Calculated properties

According to r²SCAN, NiV3Zr2 (P6_3/mmc) has a largest atomic moment of 0.80 μB, a magnetisation of 0.00 T, a size of the spin polarisation at Fermi level of 0.00 % and a lead of parallel spins over the best other order of -12 meV per magnetic atom.

At the LDA level, CMgSc3 (Pm-3m) (remark: the magnetic order is undecided) shows a largest atomic moment of 0.08 μB, a magnetisation of 0.08 T, a size of the spin polarisation at Fermi level of 3 % and a lead of parallel spins over the best other order of 2 meV per magnetic atom.

At the r2SCAN+U level, Mg24Ni4O32SrZn3 (I4/mmm) shows a largest atomic moment of 1.64 μB, a magnetisation of 0.00 T and a lead of parallel spins over the best other order of -94 meV per magnetic atom.

According to r²SCAN, Hf15WO32 (P1) (remark: the magnetic order is undecided) has a largest atomic moment of 0.92 μB, a magnetisation of 0.04 T and a lead of parallel spins over the best other order of 0.0 meV per magnetic atom.

According to r²SCAN, ordered YMg0.75Zn0.25 (P4/mmm) (remark: the magnetic order is undecided) has a largest atomic moment of 0.12 μB, a magnetisation of 0.02 T and a size of the spin polarisation at Fermi level of 5 %.

At the r²SCAN level, Mn2VAl (Fm-3m) shows a largest atomic moment of 3.29 μB, a magnetisation of 0.88 T and a size of the spin polarisation at Fermi level of 12 %. When Mn2VAl (Fm-3m) is measured, the ordered moment is 1.5 μB (for Mn, give or take 0.3, by neutron diffraction) and the saturation moment per atom is 0.5 μB (L2_1 Heusler).

According to r²SCAN, GaMn3V2 (P-3m1) has a largest atomic moment of 3.11 μB, a magnetisation of 0.63 T and a size of the spin polarisation at Fermi level of 4 %.

According to r2SCAN+rVV10, Sr6In2O (Fm-3m) (remark: the magnetic order is undecided) has a largest atomic moment of 0.07 μB, a magnetisation of 0.02 T and a size of the spin polarisation at Fermi level of 34 %.

According to r2SCAN+rVV10, antiperovskite InMn3N has a largest atomic moment of 3.25 μB, a magnetisation of 0.60 T, a size of the spin polarisation at Fermi level of 13 % and a lead of parallel spins over the best other order of -94 meV per magnetic atom. In the lab, InMn3N (Pm-3m) shows a saturation moment per atom of 0.618 μB (perovskite, ferromagnetic, per Mn atom).

According to r²SCAN, Gd2RhSi3 (P6/mmm) has a largest atomic moment of 7.12 μB, a magnetisation of 0.72 T, a size of the spin polarisation at Fermi level of 5 % and a lead of parallel spins over the best other order of -10 meV per magnetic atom.

According to r2SCANh, Ag4Ir3W(SO4)8 (P-1) (remark: the magnetic order is undecided) has a largest atomic moment of 1.46 μB and a magnetisation of 0.06 T.

At the r2SCAN+rVV10 level, Ca3Y (P4/nmm) (remark: the magnetic order is undecided) shows a largest atomic moment of 0.22 μB, a magnetisation of 0.04 T, a size of the spin polarisation at Fermi level of 25 % and a lead of parallel spins over the best other order of 1 meV per magnetic atom.

At the r²SCAN level, Bi2La5Tl2 (Cmce) (remark: the magnetic order is undecided) shows a largest atomic moment of 0.15 μB, a magnetisation of 0.04 T and a size of the spin polarisation at Fermi level of 84 %.

According to r²SCAN, Mn3Fe (P1) (remark: the magnetic order is undecided) has a largest atomic moment of 3.74 μB, a magnetisation of 0.15 T, a size of the spin polarisation at Fermi level of 4 % and a lead of parallel spins over the best other order of -174 meV per magnetic atom.

According to r²SCAN, InSc2 (P6_3/mmc) (remark: the magnetic order is undecided) has a largest atomic moment of 0.42 μB, a magnetisation of 0.16 T, a size of the spin polarisation at Fermi level of 81 % and a lead of parallel spins over the best other order of 1 meV per magnetic atom.

According to r²SCAN, Mn4N3 (I4/mmm) has a largest atomic moment of 3.33 μB, a magnetisation of 0.13 T, a size of the spin polarisation at Fermi level of 47 % and a lead of parallel spins over the best other order of -198 meV per magnetic atom.